Computed values

* HfPtSi (Pnma): MACE-MPA-0 (machine-learned potential) formation energy from the elements -1.11 eV/atom
* LiGa (Fd-3m): MACE-MPA-0 (machine-learned potential) formation energy from the elements -0.33 eV/atom; vs experimental value: formation enthalpy -69 kJ/mol (by direct reaction calorimetry)
* TaMo (Cmmm, no. 65): PBE formation energy from the elements -0.10 eV/atom
* HfPtSe4 (P2/m, no. 10): PBE+rVV10L (remark: doubtful: it includes the strain energy of another functional's geometry) formation energy from the elements -0.76 eV/atom
* InN (F-43m, no. 216): MACE-MPA-0 (machine-learned potential) formation energy from the elements 0.05 eV/atom; vs experimental value: InN (P63mc): formation enthalpy -4.2 kcal/mol (298 K)
* CaReSbBi (I4/mmm, no. 139): MACE-MPA-0 (machine-learned potential) formation energy from the elements 0.03 eV/atom
* VWMo2S8 (P3m1, no. 156): PET-OMat-S (machine-learned potential) (remark: doubtful: it includes the strain energy of another functional's geometry) formation energy from the elements -0.85 eV/atom
* MgSiAs2 (Pna2_1, no. 33): TPSS formation energy from the elements -0.34 eV/atom
* Pb2HfTiO6 (P4mm, no. 99), started as P4mm: MACE-MPA-0 (machine-learned potential) formation energy from the elements -2.60 eV/atom
* ZrV3N4 (Pm-3m, no. 221): r2SCAN formation energy from the elements -1.22 eV/atom
* PtCuAl3 (I4mm): PBE formation energy from the elements -0.41 eV/atom
* GaPbTe (R-3m, no. 166): SevenNet-l3i5 (machine-learned potential) (remark: doubtful: it includes the strain energy of another functional's geometry) formation energy from the elements -0.06 eV/atom